Simulation summary

Formula  Space group  Case  Method  Remark  Atomic volume [Å³/atom]  expt.
MgZnO2  R-3m, No. 166  +1.6% isotropic strain within the (0001) plane  PBE+D3  -  10.0  -
Ge3Si3N8  Imm2  +1.5% biaxial strain in the (001) plane  PET-MAD-S 1.6 (machine-learned potential)  -  9.2  -
trigonal BaSi2  P-3m1, No. 164  -4.5% isotropic strain within the (0001) plane  revPBE  -  24.8  unstrained BaSi2 (P-3m1): volume = 25.20 Å³/atom (diffraction)
NaAuCl2  P4/mmm, No. 123  -  PET-OMat-S (machine-learned potential)  -  22.3  -
Li2Fe2PAs  P4mm  -2.25% uniaxial strain along [001]  DFT (PBEsol)  -  13.5  -
NiAu2InSn  P3m1, No. 156  at 3 gigapascals  DFT (PBE)  -  19.9  -
TaAs2  I4/mmm, No. 139  -  PBE+D3(BJ)  -  16.3  -
MgPb  Pmma, No. 51  -  MACE-MPA-0 (machine-learned potential)  doubtful  26.2  -
cubic perovskite BaPbO3  -  -  MACE-MPA-0 (machine-learned potential)  -  16.5  BaPbO3 (C2/m): volume = 15.47 Å³/atom (diffraction)
Mg5ZnTe6  P31m, No. 157  -  DFT (PBEsol)  -  32.4  -
beta-Li3N  -  +0.75% isotropic strain within the (10-10) plane  DFT-LDA  -  8.1  unstrained Li3N (P6/mmm): volume = 11.36 Å³/atom (diffraction)
La2PbSnO6  R-3, No. 148  -  MACE-MPA-0 (machine-learned potential)  -  16.7  -